Simulation summary

Formula & Symmetry & Case & Functional & Result & measured \\
\hline
orthorhombic ScNi$_2$Si$_2$ & Fmmm & - & DFT-PBEsol & cell length a 5.332 Å; b 5.340 Å; lattice parameter c 9.526 Å; mass density 5.351 g/cc; ⟨d$_{NN}$⟩ 2.382 Å; average bond length from Sc to its 16 closest atoms 2.972 Å & - \\
PdCd3 & Fmmm & - & DFT-r2SCAN & cell length a 5.867 Å; b 5.836 Å; lattice parameter c 8.664 Å; mass density 9.933 g/cc; ⟨d$_{NN}$⟩ 2.918 Å; average bond length from Cd to its 12 closest atoms 2.972 Å & - \\
monoclinic AgInTe$_2$O$_8$ & C2/m & (001)-plane biaxial strain: -1.5% & DFT-HSE06 & cell length a 8.946 Å; b 5.814 Å; lattice parameter c 7.910 Å; mass density 4.901 g/cc; ⟨d$_{NN}$⟩ 1.866 Å; shortest Te nearest-neighbour distance 1.786 Å & - \\
rhombohedral LaAlB$_2$O$_6$ & R$\bar{3}$ & - & DFT-r2SCAN & cell length a 4.804 Å; lattice parameter c 15.83 Å; mass density 4.464 g/cc; ⟨d$_{NN}$⟩ 1.537 Å & - \\
orthorhombic V$_2$Ni$_2$PtPd & Pmm2 & - & DFT-r2SCAN & cell length a 2.666 Å; b 3.587 Å; lattice parameter c 8.000 Å; mass density 11.30 g/cc; ⟨d$_{NN}$⟩ 2.568 Å; shortest Pd nearest-neighbour distance 2.606 Å & - \\
monoclinic Ru$_2$Co$_2$Ni & P2/m & - & DFT-r2SCAN & cell length a 4.517 Å; b 2.605 Å; lattice parameter c 10.41 Å; mass density 10.37 g/cc; ⟨d$_{NN}$⟩ 2.511 Å; interaxial angle β in the conventional cell 98.08 deg & - \\
tetragonal Cu$_2$GaAlTe$_4$ & I$\bar{4}$ & - & DFT-PBEsol & cell length a 5.994 Å; lattice parameter c 11.95 Å; mass density 5.679 g/cc; ⟨d$_{NN}$⟩ 2.569 Å & - \\
orthorhombic BeZnTe$_2$ & Pmn2$_1$ & - & DFT-r2SCAN & cell length a 4.155 Å; b 8.338 Å; lattice parameter c 5.883 Å; mass density 5.372 g/cc; ⟨d$_{NN}$⟩ 2.492 Å; shortest Be nearest-neighbour distance 2.445 Å & - \\
tetragonal SrCaRu$_2$Ge$_2$ & P4mm & - & DFT-r2SCAN & cell length a 4.352 Å; lattice parameter c 6.948 Å; mass density 5.994 g/cc; ⟨d$_{NN}$⟩ 2.677 Å; average bond length from Ge to its 4 closest atoms 2.485 Å & - \\
triclinic SbP$_3$ & P1 & - & rVV10 & cell length a 3.682 Å; mass density 3.881 g/cc; ⟨d$_{NN}$⟩ 2.371 Å; average bond length from Sb to its 3 closest atoms 2.648 Å & - \\
orthorhombic InGaS$_3$ & Cmc2$_1$ & (010)-plane biaxial strain: -0.75% & r²SCAN+D3(BJ) & cell length a 3.734 Å; b 19.35 Å; lattice parameter c 6.109 Å; mass density 4.225 g/cc; ⟨d$_{NN}$⟩ 2.321 Å; shortest Ga nearest-neighbour distance 2.223 Å & InGaS3 (Cmc21): a = 3.811, b = 19.06, c = 6.194 Å (on the paper's own axes) \\
Ti3Sn & Pm-3m & - & DFT-r2SCAN & cell length a 4.154 Å; mass density 6.075 g/cc; ⟨d$_{NN}$⟩ 2.938 Å & Ti3Sn (P63/mmc): density = 6 g/cm³ \\